{"formula": "ordered Ge0.25Si0.75", "sg": "C2", "case": "neutral missing Si atom (next to 4 Si), 24-atom simulation cell", "xc": "DFT-PBEsol", "average nearest-neighbor outward relaxation at the defect site [Å]": -0.266, "greatest distance moved by any host atom [Å]": 0.618}
{"formula": "PdPtSe2S2", "sg": "Pc", "case": "2D sheet, 1 ML", "xc": "DFT (LDA)", "remark": "doubtful", "ionization energy [eV]": 5.95}
{"formula": "CrB-type strontium monosilicide(100) surface", "sg": "Cmcm", "case": "t_film = 4.8 Å", "xc": "DFT-PBE", "surface formation energy [J/m2]": 0.82}
{"formula": "YAlSi", "sg": "Cmcm", "case": "neutral Si vacancy, 36-atom cell", "xc": "DFT-r2SCAN", "average nearest-neighbor outward relaxation at the defect site [Å]": -0.010, "greatest distance moved by any host atom [Å]": 0.067}
{"formula": "ordered Sn0.5Ge0.5Se2", "case": "Ge-site In in a sheet, 16.7% In doping", "xc": "HSEsol", "remark": "doubtful: the k-mesh, or the interpolation on it, may be too coarse", "ionization energy [eV]": 6.37}
{"formula": "lanthanum monoxide (LaO)", "sg": "Fm-3m", "case": "(110)-oriented surface, t_film = 9.0 Å", "xc": "PBE+D4", "electron work function [eV]": 2.56}
{"formula": "γ-TaNO(100) surface", "case": "t_film = 6.2 Å", "xc": "HSE06@PBE", "calculated direct band gap [eV]": 3.859, "experiment": "bulk TaNO (C2/m): smallest direct gap 2.59 eV (powder, optical)"}
{"formula": "InTaSe2(11-20) surface", "sg": "P-6m2", "case": "t_film = 10.2 Å", "xc": "DFT-PBEsol", "surface formation energy [J/m2]": 0.91}
{"formula": "ilmenite-type LN", "sg": "R-3", "xc": "HSE06@PBE", "calculated bandgap energy [eV]": 5.88, "experiment": "LiNbO3 (R3c): optical gap 3.81 eV (optical absorption)"}
{"formula": "hafnium dioxide (HfO2)", "case": "slab cut parallel to the (100) plane, ca. 10 Å thick", "xc": "DFT-PBE", "cell length a [Å]": 5.069, "b-axis length [Å]": 5.100, "mean NN distance [Å]": 2.013, "geometric thickness (center to center of the outermost atoms) [Å]": 10.20}
{"formula": "In2Al7Ni6", "sg": "R3", "xc": "PET-OMat-S (machine-learned potential)", "ΔEf [eV/atom]": -0.49}
{"formula": "K2Hg2BiSb", "sg": "P-6m2", "case": "neutral Bi-on-Sb antisite, 24-atom cell", "xc": "DFT-PBEsol", "average nearest-neighbor outward relaxation at the defect site [Å]": 0.056, "greatest distance moved by any host atom [Å]": 0.056}